Calculated properties

V3TaSnO12 in R3c, #161 by r2SCAN → stiffness coefficient c11 157 GPa, stiffness coefficient c12 82.6 GPa, stiffness coefficient c13 66.9 GPa, stiffness coefficient c33 61.7 GPa, stiffness coefficient c44 3.9 GPa, stiffness coefficient c14 -3.4 GPa
KCoPO4·H2O in Pc by r²SCAN+U and HSE06 → stiffness coefficient c46 2.3 GPa
Cu2MoS4 in P-42m by r²SCAN+rVV10 and r²SCAN → stiffness coefficient c11 123 GPa, stiffness coefficient c12 14.0 GPa, stiffness coefficient c13 8.7 GPa, stiffness coefficient c33 28.2 GPa, stiffness coefficient c44 9.4 GPa, stiffness coefficient c66 21.2 GPa
K3O3N in I4cm, #108 by r2SCAN → stiffness coefficient c11 36.5 GPa, stiffness coefficient c12 20.9 GPa, stiffness coefficient c13 13.1 GPa, stiffness coefficient c33 56.2 GPa, stiffness coefficient c44 11.9 GPa, stiffness coefficient c66 15.4 GPa
SnAl2Ga3La3O14 in P321, #150 by r2SCAN → stiffness coefficient c11 189 GPa, stiffness coefficient c12 104 GPa, stiffness coefficient c13 104 GPa, stiffness coefficient c33 263 GPa, stiffness coefficient c44 53.0 GPa, stiffness coefficient c14 -6.7 GPa
HgAg2GeTe2S2 in C2, #5 by r²SCAN+rVV10 and r²SCAN → stiffness coefficient c44 18.7 GPa, stiffness coefficient c55 12.1 GPa, stiffness coefficient c66 19.2 GPa, stiffness coefficient c15 -5.0 GPa, stiffness coefficient c25 0.7 GPa, stiffness coefficient c35 5.6 GPa
CdMgGe2P4 in I-4, #82 by r2SCAN → stiffness coefficient c11 112 GPa, stiffness coefficient c12 53.2 GPa, stiffness coefficient c13 58.3 GPa, stiffness coefficient c33 94.1 GPa, stiffness coefficient c44 50.8 GPa, stiffness coefficient c66 46.2 GPa
Mo2LaCaO8 in I-4, #82 by r²SCAN+U and HSE06 → stiffness coefficient c11 172 GPa, stiffness coefficient c12 97.4 GPa, stiffness coefficient c13 56.5 GPa, stiffness coefficient c33 136 GPa, stiffness coefficient c44 32.9 GPa, stiffness coefficient c66 30.7 GPa
Tl3AsSe3 in R3m, #160 by r²SCAN+rVV10 and r²SCAN → stiffness coefficient c11 34.0 GPa, stiffness coefficient c12 18.5 GPa, stiffness coefficient c13 21.1 GPa, stiffness coefficient c33 35.1 GPa, stiffness coefficient c44 8.3 GPa, stiffness coefficient c14 1.6 GPa [measured: C11 33.9 GPa (acoustic velocity), C33 37.2 GPa (acoustic velocity), C44 8.15 GPa (acoustic velocity)]
ZnSrOSe in P63mc, #186 by r2SCAN → stiffness coefficient c11 114 GPa, stiffness coefficient c12 51.2 GPa, stiffness coefficient c13 38.9 GPa, stiffness coefficient c33 86.9 GPa, stiffness coefficient c44 30.9 GPa
Be2GeSiAs4 in I-4, #82 by r2SCAN → stiffness coefficient c16 0.3 GPa
SrSiO3 in P212121, #19 by r2SCAN → stiffness coefficient c11 124 GPa, stiffness coefficient c12 44.4 GPa, stiffness coefficient c13 30.9 GPa, stiffness coefficient c22 121 GPa, stiffness coefficient c23 36.9 GPa, stiffness coefficient c33 111 GPa
NaPt2Se3 in P63mc by r2SCAN → stiffness coefficient c11 96.1 GPa, stiffness coefficient c12 35.7 GPa, stiffness coefficient c13 21.1 GPa, stiffness coefficient c33 34.1 GPa, stiffness coefficient c44 8.9 GPa
Cd2Mg2TeSe3 in C2, #5 by r²SCAN+rVV10 and r²SCAN → stiffness coefficient c46 0.0 GPa
CdHgS2 in P-4m2, #115 by r²SCAN+rVV10 and r²SCAN → stiffness coefficient c11 88.3 GPa, stiffness coefficient c12 43.0 GPa, stiffness coefficient c13 57.5 GPa, stiffness coefficient c33 71.7 GPa, stiffness coefficient c44 21.5 GPa, stiffness coefficient c66 7.7 GPa
Cd8Te7Se in F-43m, #216 by r²SCAN+rVV10 and r²SCAN → stiffness coefficient c11 54.5 GPa, stiffness coefficient c12 38.7 GPa, stiffness coefficient c44 19.6 GPa
SnRh2MgO6 in R3, #146 by r2SCAN → stiffness coefficient c15 -2.5 GPa
Ta3SBr7 in Cm, #8 by r²SCAN+rVV10 and r²SCAN → stiffness coefficient c46 2.3 GPa
In4SiS4 in Cc, #9 by r²SCAN+rVV10 and r²SCAN → stiffness coefficient c44 8.1 GPa, stiffness coefficient c55 17.0 GPa, stiffness coefficient c66 9.9 GPa, stiffness coefficient c15 -0.4 GPa, stiffness coefficient c25 2.6 GPa, stiffness coefficient c35 5.1 GPa
GaGd3O6 in Cmc21, #36 by r²SCAN and HSE06 → stiffness coefficient c44 56.9 GPa, stiffness coefficient c55 49.5 GPa, stiffness coefficient c66 47.6 GPa
BiAsN in Cm, #8 by r²SCAN+rVV10 and r²SCAN → stiffness coefficient c46 1.4 GPa
CoCs2SiO4 in Cmc21, #36 by r²SCAN+U and HSE06 → stiffness coefficient c11 104 GPa, stiffness coefficient c12 27.0 GPa, stiffness coefficient c13 21.6 GPa, stiffness coefficient c22 45.2 GPa, stiffness coefficient c23 27.4 GPa, stiffness coefficient c33 68.7 GPa
chalcopyrite NaPN2 in I-42d by r2SCAN → stiffness coefficient c11 312 GPa, stiffness coefficient c12 42.7 GPa, stiffness coefficient c13 106 GPa, stiffness coefficient c33 175 GPa, stiffness coefficient c44 125 GPa, stiffness coefficient c66 71.5 GPa
o-SiP by r²SCAN+rVV10 and r²SCAN → stiffness coefficient c44 16.5 GPa, stiffness coefficient c55 8.9 GPa, stiffness coefficient c66 43.5 GPa